Simulation summary

Crystal & Symmetry & System & Theory & Result & experiment \\
\hline
chromium difluoride (CrF$_2$) & No. 14 & - & r2SCAN+U+rVV10 & calculated band gap 2.10 eV & - \\
LiCuFeF$_6$ & No. 3 & transition: Curie & PBE+U linear response & Curie-Weiss temperature from linear response -64 K; spin-wave bandwidth (linear response) 88 meV; spin wave stiffness coefficient calculated by the linear-response method 39 meV Å² & - \\
Li$_2$ThTc$_2$O$_7$ & No. 139 & - & DFT (r2SCAN) & maximum on-site magnetic moment 1.42 Bohr magnetons; magnetization 0.00 T; E(lowest non-FM order) − E(FM) -90 meV per magnetic atom & - \\
dolomite-type MgSn(BO$_3$)$_2$ & - & - & DFT (r2SCAN) & density ρ 4.52 g/cm3; formation energy with respect to competing phases -30 meV per atom; cohesive energy per atom 5.96 eV atom⁻¹ & - \\
Hf$_3$Pb$_2$C$_2$ & No. 166 & spin-paired calculation & DFT (r2SCAN) & average volume per atom 18.7 A^3/atom & - \\
PbFe2O4 & P1 & - & r2SCAN+U & E$_{form}$ -1.51 eV atom⁻¹ & - \\
VTcCl6 & P-1 & - & r2SCAN+U+rVV10 & E$_{form}$ -1.20 eV atom⁻¹ & - \\
MgB2O4 & C2221 & - & DFT (r2SCAN) & rigidity modulus 106 GPa; modulus of elasticity 263 GPa & - \\
MgTiO3 & R32 & - & r2SCAN+U & calculated smallest direct gap 3.33 eV & MgTiO3 (geikielite, R-3): band gap 3.7 eV \\
xenotime-type lanthanum orthophosphate & - & - & DFT (r2SCAN) & average electron effective mass 9.76 mₑ & - \\
KVOF$_3$ & No. 36 & - & r2SCAN+rVV10 & E$_{form}$ -3.08 eV atom⁻¹ & - \\
Tl$_4$Ca$_3$O$_9$ & No. 12 & - & DFT (r2SCAN) & average volume per atom 13.9 A^3/atom & - \\
LiH$_3$F$_3$(PF$_6$) & No. 146 & - & DFT (r2SCAN) & average volume per atom 10.9 A^3/atom & - \\
Pb2PtI6 & P21/c & - & r2SCAN+rVV10 & density ρ 7.08 g/cm3; formation energy with respect to competing phases 68 meV per atom; cohesive energy per atom 2.82 eV atom⁻¹ & - \\
SrCu$_4$P$_2$ & No. 166 & - & r2SCAN+rVV10 & net magnetic moment μ 0.00 μ_B/atom & - \\
Y$_3$Mg$_3$Al$_2$Si & No. 174 & - & DFT (r2SCAN) & rigidity modulus 47 GPa; modulus of elasticity 113 GPa & - \\
cesium lead trifluoride (CsPbF$_3$) & No. 161 & - & r2SCAN+rVV10 & E$_{form}$ -2.74 eV atom⁻¹ & - \\
Ba$_2$NiPoO$_6$ & No. 225 & transition: Néel & r2SCAN+U fit to orders, mean field & mean-field Néel temperature T_N from energy mapping 196 K & - \\
VMnAs$_2$ & No. 164 & - & r2SCAN+rVV10 & average volume per atom 16.4 A^3/atom & - \\
Cs$_2$RbNpO$_5$ & No. 63 & - & DFT (r2SCAN) & average volume per atom 21.5 A^3/atom & - \\
monoclinic Li$_2$MnO$_3$ & - & u: 7.1, double counting: following, kelvin: 600 & PBEsol+DMFT at 600 K with U = 7.1 eV and no U on the anions & proportion of states on the magnetic ions at the poorer edge of the DMFT band gap, defined as 0 if the gap is absent or set by a broad band 54 % & - \\
strontium lutetium oxide (SrLu$_2$O$_4$) & No. 63 & - & DFT (r2SCAN) & net magnetic moment μ 0.00 μ_B/atom & - \\
Cs$_3$HoTe$_3$ & No. 12 & - & DFT (PBE) & density ρ 4.09 g/cm3; formation energy with respect to competing phases 12 meV per atom & - \\
CsLi$_5$Se$_3$ & No. 129 & - & DFT (PBE) & net magnetic moment μ 0.00 μ_B/atom & - \\
FePt$_2$Cu & No. 123 & - & DFT (r2SCAN) & ε$_d$ of occupied Cu states -2.84 eV & - \\
TlPd2MoF6 & Fm-3m & - & r2SCAN+U & E$_{form}$ -1.39 eV atom⁻¹ & - \\
perovskite lanthanum scandate & - & - & hybrid DFT (HSE06) & calculated band gap 5.85 eV & band gap 6.0 eV (onset of optical conductivity) \\
lithium cobaltate & I41/amd & spin-restricted & r2SCAN+U & density ρ 5.19 g/cm3 & LiCoO2 (α-NaFeO2 type, R-3m): density 5.2 g/cm³ (theoretical (fully dense) value) \\
Y$_2$MnCo$_3$ & No. 194 & - & DFT (r2SCAN) & E$_{form}$ -0.07 eV atom⁻¹ & - \\
Gd3(OH)3S3·H2O & Cm & - & r2SCAN+rVV10 & net magnetic moment μ 0.00 μ_B/atom & - \\
InGeTe & No. 166 & - & r2SCAN+rVV10 & density ρ 5.61 g/cm3; formation energy with respect to competing phases 38 meV per atom; cohesive energy per atom 3.32 eV atom⁻¹; DOS(E$_F$) 0.013 per eV per atom & - \\
La2CoMnO6 & P21/c & - & r2SCAN+U & calculated smallest direct gap 2.09 eV & - \\